First-principles data

In4Ga2P3As3 [Cm], -1.5% biaxial strain in the (001) plane, other dimensions held; HSE06@PBE; theoretical minimum direct band gap 1.129 eV
AsTe [Fm-3m, No. 225], biaxial ε∥ = -1%, (001) plane; GGA-PBE; density of states N(E) averaged over approximately EF ± 0.2 eV 0.508 states/eV per atom; average band velocity magnitude at EF 15.10 10⁵ m/s
ZrVSe3Te, sheet; HSE06 hybrid DFT; maximum local spin moment 1.609 μB
Sn2ZnO3 [C2/m]; DFT-LDA; volume per atom 16 A^3/atom
CoSn2MgO4 [Pm, No. 6]; GGA-PBEsol; D_calc 5.692 g/cm³; mean NN distance 2.050 Å; unit-cell parameter a 5.685 Å; cell length b 3.368 Å; lattice parameter c 11.83 Å; lattice angle β of the conventional cell 97.86 degrees
AlGaIn2O6 [P-6m2, No. 187]; GGA-PBEsol; theoretical minimum direct band gap 2.374 eV
Ge2InGaTe5 [P3m1, No. 156]; r2SCAN+rVV10; density of states N(E) averaged over approximately EF ± 0.2 eV 0.284 states/eV per atom
K2SeBr6 [Fm-3m, No. 225], [111] axis strained uniaxially by -2%; PBE+D3 (remark: doubtful); electron effective mass 0.35 m_e
GeCr2SiSe6 [R3, No. 146]; rVV10; magnetic moment 0.6 Bohr magnetons per atom
WTi2VO8 [C2/m]; PET-OMat-S (machine-learned potential); bulk modulus B0 207 GPa
ordered Cd0.25Zn0.75S [P-43m, No. 215], cell parameters taken from CdZn3Se4; r2SCAN0; theoretical minimum direct band gap 3.413 eV [expt.: Cd0.25Zn0.75S (alloy, P63mc): band gap = 3.2 eV (film, optical absorption)]
InBNP [P3m1, No. 156], P = 5 GPa; GGA-PBE; Voigt–Reuss–Hill shear modulus 74.94 GPa; E_VRH 192.2 GPa; C11 260.4 GPa; C12 82.39 GPa; C13 64.53 GPa; C33 393.7 GPa
Cs2NaInF6 [Fm-3m]; DFT-LDA; volume per atom 16 A^3/atom [expt.: volume = 17.65 Å³/atom (diffraction)]
BaTiO3 [Amm2], +4.5% uniaxial strain along [100], other dimensions held; MACE-MPA-0 (machine-learned potential); ΔE vs. the undeformed cell 18.77 meV atom⁻¹; σ (uniaxial, tension positive) 9.136 GPa
ordered In0.5Al0.5Bi [R-3m, No. 166]; DFT-LDA; bulk modulus B0 56 GPa
Ti2TaBa3O9 [P4/mmm, No. 123], [110] axis strained uniaxially by +3%; GGA-PBE; average transverse strain -0.739 %